Simulation summary

Q: What does PET-OMat-S (machine-learned potential) give for Cu7Ge (space group No. 225)?
A: The bulk modulus K is 124 GPa.

Task: estimate the HSE03 result for KLiCrO4 (space group No. 82).
Answer: electron band mass 4.05 mₑ

Task: estimate the PBEsol+DMFT result for Ta2Mn3Al (space group No. 65) (-1.2% biaxial strain in the (001) plane).
Answer: largest screened d-shell local moment in the paramagnetic phase 0.605 μB, maximum instantaneous local moment of a d shell 1.917 μB and ratio of the quasiparticle effective mass to the band mass 1.597

Q: What does PET-OMat-S (machine-learned potential) give for TlSbTe2 (space group No. 166) (at 3 GPa)?
A: The volume is 31.8 Å³/atom.
Experiment gives TlSbTe2 (R-3m) at ambient pressure a volume of 32.93 Å³/atom (diffraction).